Simulation summary

PBE predicts that LuPtAu (No. 216) has a cell volume per atom of 23.4 Å³ per atom.
r²SCAN gives lautite (CuAsS) (Pnma) a cell volume per atom of 19.3 Å³ per atom. Experiment gives it a volume of 19.37 Å³/atom (diffraction).
r2SCAN+U predicts that SrMnTc2O6 (No. 146) has a cell volume per atom of 11.8 Å³ per atom.
r²SCAN predicts that Ti2CoH6 (No. 225) has a cell volume per atom of 6.6 Å³ per atom.
r2SCAN+U predicts that CoMn2O6 (No. 136) has a cell volume per atom of 9.0 Å³ per atom.
PBE gives B2 LaTl a cell volume per atom of 31.9 Å³ per atom. Measurements on it find a volume of 30.49 Å³/atom (diffraction).
r2SCAN+rVV10 predicts that Na2MnTeO6 (No. 163) has a cell volume per atom of 11.7 Å³ per atom.
r²SCAN predicts that UNi3Al2 (No. 191) has a cell volume per atom of 14.8 Å³ per atom.
r2SCANh gives BiTh2ON (No. 131) a cell volume per atom of 21.6 Å³ per atom.
r²SCAN gives Mg2VO3 (No. 44) a cell volume per atom of 9.5 Å³ per atom.
r2SCAN+rVV10 gives Fe2HfCl10 (No. 12) a cell volume per atom of 24.1 Å³ per atom.
r²SCAN predicts that Sr2AuSb (No. 225) has a cell volume per atom of 30.7 Å³ per atom.